First-principles data

| Formula | Symmetry | Case | Theory | Remark | Result | experiment |
|---|---|---|---|---|---|---|
| Hf₄Se₄Te₃S | P3m1, trigonal | - | optB88-vdW | doubtful: it includes the strain energy of another functional's geometry | heat of formation -1.25 eV per atom | - |
| HfTiS₂Se₂ | P2/m, monoclinic | - | PBE+D3(BJ) | doubtful | average DOS within approximately ±0.4 eV of the Fermi level 0.184 states/eV per atom | - |
| Mo₃S₄Se₂ | Cm, monoclinic | - | DFT-LDA | doubtful: it includes the strain energy of another functional's geometry | heat of formation -0.97 eV per atom | - |
| cubic CoGe(001) slab | - | slab thickness = 7.0 Å | DFT-LDA | doubtful: it includes the strain energy of another functional's geometry | surface energy σ 1.74 J m-2 | - |
| BiSbSTe₂ | R3m, rhombohedral | - | PBE+D3(BJ) | - | calculated width of the largest electronic gap close to EF 0.412 eV; calculated E_gap (HOMO-LUMO) 0.412 eV | - |
| AgPd2AuSn2 | P-3m1 | (10-10) surface, 8.0 Å film | GGA-PBEsol | doubtful: the cells may differ in a second way, such as a distortion that only some of them made, so their differences needn't come from the stated change | average DOS within approximately ±0.2 eV of the Fermi level 0.306 states/eV per atom | - |
| NdMn₆Si₆ | P6/mmm, hexagonal | - | DFT-LDA | - | average DOS within approximately ±0.4 eV of the Fermi level 1.842 states/eV per atom; spin polarization ratio near the Fermi energy 29.03 %; largest local spin magnetic moment μ_spin 2.999 μB | - |
| CaBrCl | P2/m | - | GGA-PBEsol | doubtful: the cells may differ in a second way, such as a distortion that only some of them made, so their differences needn't come from the stated change | direction-averaged optical dielectric constant 3.064 | - |
| WSSe | P6̄m2, hexagonal | neutral W-on-S antisite, 24-atom cell, μi = μi(pure element) | GGA-PBE | doubtful: it includes the strain energy of another functional's geometry | formation energy E_f 6.40 eV | - |
| Mo₄S₃Se₂Te₃ | Pm, monoclinic | - | DFT-LDA | doubtful: it includes the strain energy of another functional's geometry | heat of formation -0.67 eV per atom | - |
| MnFe₃ | P6̄m2, hexagonal | - | MEAM (force field) | - | cell volume per atom 11.9 Å³ per atom | - |
| SnGeN₂(010) slab | Ima2, orthorhombic | slab thickness = 7.8 Å | GGA-PBEsol | - | EA 3.59 eV | - |
| boehmite (HAlO₂) | Cmc2₁, orthorhombic | freestanding sheet, N = 3 layers | PBE+D3 | - | IP 5.73 eV | - |
| ScInAlN₃ | P3m1, trigonal | - | optB88-vdW | - | calculated energy gap 1.74 eV | - |
| MgNiTe₄(001) slab | P2₁/c, monoclinic | slab thickness = 6.7 Å | GGA-PBEsol | - | average nearest-neighbour interatomic distance 2.588 angstrom; separation of the film's two opposite outermost atomic planes 5.193 angstrom; minimum nearest-neighbour distance 2.504 angstrom | - |
| Hf₂ZrCN₂ | I4mm, tetragonal | - | r²SCAN | - | average DOS within approximately ±0.2 eV of the Fermi level 0.238 states/eV per atom | - |
| Sc₂HfZrCo₄In₂ | Amm2, orthorhombic | - | DFT-LDA | - | cell volume per atom 15.7 Å³ per atom | - |
| YAg2 | I4/mmm | La substituting for Y, 1 in 9 | DFT-LDA | - | average DOS within approximately ±0.4 eV of the Fermi level 0.403 states/eV per atom | - |
| TaMoN₂ | P3̄m1, trigonal | neutral interstitial C, supercell of 36 atoms | GGA-PBEsol | - | maximum host-atom displacement Δr_max 0.298 angstrom | - |
| InAl₂P₃(112̄0) slab | P3m1, trigonal | slab thickness = 6.0 Å | GGA-PBE | - | average nearest-neighbour interatomic distance 2.387 angstrom; separation of the film's two opposite outermost atomic planes 4.701 angstrom; minimum nearest-neighbour distance 2.332 angstrom | - |
| Al₈AsP₃Bi₄ | R3m, rhombohedral | - | PET-MAD-S 1.6 (machine-learned potential) | - | B0 56 GPa | - |
| rutile-type VF₂ | - | - | GGA-PBE | - | cell volume per atom 12.8 Å³ per atom | volume 12.44 Å³/atom (diffraction) |
| Pb₂SSe(100) slab | P4/nmm, tetragonal | slab thickness = 4.2 Å | HSE06@PBE | - | EA 2.98 eV | - |
| K₂BrI(110) slab | P4/mmm, tetragonal | slab thickness = 11.9 Å | GGA-PBE | - | EA 1.95 eV | - |
| TiTa2Nb2N5 | C2/m | (100) surface, 6.9 Å film | GGA-PBEsol | - | average DOS within approximately ±0.2 eV of the Fermi level 0.438 states/eV per atom | - |
| Ti₂WSi₆ | - | film, in (100) orientation,, ~8 Å thick ({001} of the parent tetragonal lattice), outermost Si replaced by Ge | r²SCAN | - | average DOS within approximately ±0.2 eV of the Fermi level 0.493 states/eV per atom | - |
| 1T-PtSSe | - | freestanding sheet, N = 2 layers | DFT-LDA | - | calculated energy gap 0.29 eV | - |
| Mg₂Si(110) slab | Fm3̄m, cubic | slab thickness = 6.7 Å | r2SCAN+D3(BJ) | - | EA 4.02 eV | - |
| monoclinic BaBiO₃ | C2/m, monoclinic | substitutional N impurity at the O site (3-fold site), doped with 4.17% nitrogen | r²SCAN | - | average DOS within approximately ±0.4 eV of the Fermi level 0.096 states/eV per atom | - |
| CaGaGeH | P3m1, trigonal | - | HSE06@PBE | - | calculated energy gap 0.91 eV | - |
| MgCdTe₂(112̄0) slab | P3m1, trigonal | slab thickness = 6.9 Å | GGA-PBEsol | - | IP 5.64 eV | - |
| Nb2AsP | Pmm2 | - | GGA-PBEsol | - | a-axis lattice constant 3.373 angstrom; length of lattice vector b 3.377 angstrom; cell parameter along the c axis 11.47 angstrom; crystallographic density Dx 7.411 g/cm3; average nearest-neighbour interatomic distance 2.548 angstrom; minimum nearest-neighbour distance 2.513 angstrom | - |